{"formula": "alpha-copper gallium oxide", "xc": "PBEsol", "lowest optical phonon frequency at Γ (imaginary shown as negative) [cm^-1]": 130.5, "relative permittivity ε_r (electronic contribution, averaged over directions)": 6.044, "n_∞ (orientational average)": 2.458, "birefringence (n_e − n_o)": -0.305}
{"formula": "CdS", "sg": "I4/m", "xc": "CAM-B3LYP", "lowest optical phonon frequency at Γ (imaginary shown as negative) [cm^-1]": 39.71}
{"formula": "Rb2RuClBr5", "sg": "I4mm", "case": "on the lattice of Cs2RuClBr5", "xc": "PBEsol", "lowest optical phonon frequency at Γ (imaginary shown as negative) [cm^-1]": 17.48}
{"formula": "C3Ge2Ti", "sg": "P6_3mc, hexagonal", "xc": "PBEsol", "lowest optical phonon frequency at Γ (imaginary shown as negative) [cm^-1]": 44.13, "relative permittivity ε_r (electronic contribution, averaged over directions)": 11.64, "κ_l,avg (300 K) [W/m-K]": 94.92, "lattice thermal conductivity κ_⊥ (normal to c) at 300 K [W/m-K]": 118.3, "isotropic average of the lattice thermal conductivity tensor at 300 K in the absence of isotopic disorder [W/m-K]": 169.9, "n_∞ (orientational average)": 3.411}
{"formula": "Cd3Zn4Se7", "sg": "R3m", "xc": "SevenNet-l3i5 (machine-learned potential)", "lowest optical phonon frequency at Γ (imaginary shown as negative) [cm^-1]": 20.47}
{"formula": "indium gallium aluminum phosphide (InGaAlP3)", "sg": "Cc, monoclinic", "xc": "GFN1-xTB (tight binding)", "lowest optical phonon frequency at Γ (imaginary shown as negative) [cm^-1]": 60.14}
{"formula": "gallium aluminum nitride (GaAl2N3)", "sg": "I-4m2, tetragonal", "case": "-4.5% uniaxial strain along [001]", "experiment": "GaAl2N3 (alloy, P63mc): refractive index = 2.211 (film, along c, prism coupling at 632.8 nm)", "xc": "PBEsol", "lowest optical phonon frequency at Γ (imaginary shown as negative) [cm^-1]": 218.2, "relative permittivity ε_r (electronic contribution, averaged over directions)": 4.996, "n_∞ (orientational average)": 2.235, "birefringence (n_e − n_o)": 0.001}
{"formula": "AsB4N2P", "sg": "Pm, monoclinic", "xc": "HSE12s", "lowest optical phonon frequency at Γ (imaginary shown as negative) [cm^-1]": 175.5}
{"formula": "Lu2Se3", "sg": "P21/m", "xc": "r2SCAN", "lowest optical phonon frequency at Γ (imaginary shown as negative) [cm^-1]": 53.12}
{"formula": "Ni-Al compound Ni5Al3", "sg": "Cmmm, orthorhombic", "case": "+1% biaxial strain in the (100) plane", "xc": "HSE06", "lowest optical phonon frequency at Γ (imaginary shown as negative) [cm^-1]": 118.2}
{"formula": "Pd-Pt-Au compound Pd2PtAu", "sg": "P4/mmm, tetragonal", "xc": "PBEsol", "lowest optical phonon frequency at Γ (imaginary shown as negative) [cm^-1]": 76.12}
{"formula": "Zr-Au-Cd compound Zr3Au2Cd", "sg": "P4/mmm, tetragonal", "xc": "HSE06", "lowest optical phonon frequency at Γ (imaginary shown as negative) [cm^-1]": 57.65}
{"formula": "In4GaP4As", "sg": "I-4m2", "case": "at 1 GPa", "xc": "HSE06", "lowest optical phonon frequency at Γ (imaginary shown as negative) [cm^-1]": 50.35}
{"formula": "AgCu2Pt", "sg": "I-4m2", "xc": "PBEsol", "lowest optical phonon frequency at Γ (imaginary shown as negative) [cm^-1]": 134.5, "phonon contribution to the basal-plane electrical resistivity at 300 K [μΩ·cm]": 3.298, "phonon-limited resistivity along the c axis at 300 K [μΩ·cm]": 3.303, "λ_ep": 0.125, "electronic mean free path at T = 300 K [nm]": 29.78}
{"formula": "cesium silver rhodium chloride (Cs2AgRhCl6)", "sg": "Fm-3m, cubic", "xc": "PBEsol", "lowest optical phonon frequency at Γ (imaginary shown as negative) [cm^-1]": 53.09}
{"formula": "Ga4Se3S", "sg": "P63mc", "case": "+1.2% biaxial strain in the (0001) plane", "xc": "rVV10", "lowest optical phonon frequency at Γ (imaginary shown as negative) [cm^-1]": 12.69}